Computed values

Compound; Space group; Case; Theory; Remark; Result; experiment
ordered Ba0.5Sr0.5Te; P4/mmm, No. 123; -; PBEsol; -; ε(0) 13.1; -
SnGe2N4; P21/m, No. 11; neutral tin vacancy defect (Vac_Sn), 28-atom cell, μ_i = μ_i(pure element); r²SCAN; -; E_form 7.73 eV; -
HfZrCN; P3m1, No. 156; neutral nitrogen vacancy defect (Vac_N), 36-atom cell, μ_i = μ_i(pure element); PET-OMat-S (machine-learned potential); -; E_form 2.73 eV; -
tellurium; P3121, No. 152; (0001) facet, 4.0 Å thick layer; LDA; -; vacuum work function 4.29 eV; Te (P3121): work function 4.95 eV
aluminium trichloride; C2/m, No. 12; 2D sheet, layer count 1; HSE06; -; theoretical E_g^dir 7.012 eV; -
GaVC2; P63mc, No. 186; -; PET-OMAD-S (machine-learned potential); without LO-TO splitting; highest phonon wavenumber at q = 0 (without LO–TO splitting) 841 cm^-1; -
carborundum; R-3m, No. 166; -; r²SCAN; -; heat of formation 0.03 eV per atom; SiC (3C, F-43m): formation enthalpy -62.7 kJ/mol (298 K)
Ti3SeS2; Cm, No. 8; (010) facet, 4.9 Å thick layer; PET-MAD-S 1.6 (machine-learned potential); -; E_surf 1.41 J m⁻²; -
Hf4PtS8TeSe; -; 2D sheet; MACE-MPA-0 (machine-learned potential); doubtful: the cell and its end members may not have kept one structure; enthalpy of mixing from the two-dimensional end members Hf4PtS8Se2 and Hf4PtS8Te2 of the same structure type -2.549 meV/atom; -
4H-Ag; P63/mmc; (0001) surface, 4.7 Å film; PBE+D4; -; theoretical energy gap 0.00 eV; bulk Ag (phase not stated): band gap 0 eV (a metal, no gap)
Al3P2As; P3m1; neutral As-on-Al antisite (next to 1 As and 3 P), under -1.2% of biaxial strain in the (0001) plane ({111} on the underlying cubic axes), 24-atom cell; rSCAN; -; theoretical energy of the lowest unoccupied state relative to the highest occupied state 0.000 eV; -
In2Al2SeS5; C2, No. 5; -; PBEsol; -; "mass per unit volume 4.339 g/cm³; average nearest-neighbor distance 2.455 Å; lattice parameter a 11.04 Å; cell parameter along the b axis 6.381 Å; c lattice constant 6.794 Å; angle β between the conventional lattice vectors a and c 123.2 deg"; -
chalcopyrite ZnSiP2; I-42d; -; LDA; -; "Voigt–Reuss–Hill shear modulus 58.60 GPa; Young's modulus E in the Hill approximation 146.7 GPa; c11 153.0 GPa; c12 69.27 GPa; c13 72.89 GPa; c33 151.4 GPa"; -
rock-salt potassium fluoride; -; (001) facet, 8.1 Å thick layer; PBE+D4; -; E_surf 0.25 J m⁻²; -
Sc2VN3; P-3m1, No. 164; -; PET-OMat-S (machine-learned potential); -; lowest zone-centre optic mode frequency (negative when imaginary) 165.0 cm^-1; -
HfTiO4; C2/m; (100) surface, 10.3 Å film; PBEsol; -; E_vac − E_CBM 3.83 eV; -